Measurements on NdScO3 (Pnma) find a band gap of 5.52 eV (film, ellipsometry). Within r²SCANh, perovskite neodymium scandium oxide (r2SCAN-optimized structure) (remark: 4f levels left out) is found to have a calculated band gap of 5.86 eV.
Measurements on LiEuPSe4 (Ama2) find a band gap of 2.0 eV. Within B3LYP, orthorhombic LiEuPSe4 (Ama2, No. 40) is found to have a calculated band gap of 2.22 eV.
In the lab, As2O3 (P21/c) shows a band gap of 4.0 eV (monoclinic). claudetite I (diarsenic trioxide) (lattice parameters and atomic positions from r2SCAN+rVV10) was studied in an optimally tuned hybrid with spin-orbit coupling, where its calculated band gap equals 5.81 eV.
Experimentally, CdF2 (Fm-3m) has a band gap of 8.0 eV (approximate). Within r²SCANh, fluorite CdF2 (Fm-3m) is found to have a calculated band gap of 4.86 eV.
Within LAK, antifluorite Li2S (Fm-3m) is found to have a calculated band gap of 4.29 eV.
Measurements on RbI (Fm-3m) find a band gap of 6.1 eV (rocksalt). Within PBE0, rock-salt RbI (Fm-3m) is found to have a calculated band gap of 5.49 eV.
As measured, Tl2TeBr6 (P4/mnc) has an optical gap of 2.06 eV (optical). Tl2TeBr6 (P4/mnc) (on the r2SCAN+rVV10 structure) was studied in G0W0 from HSE06, where its calculated band gap equals 3.39 eV.
Experimentally, AlN (P63mc) has a band gap of 6.28 eV (hexagonal, 0 K). AlN (aluminium nitride) (r2SCAN-optimized structure) was studied in QSGW, where its calculated band gap equals 7.22 eV.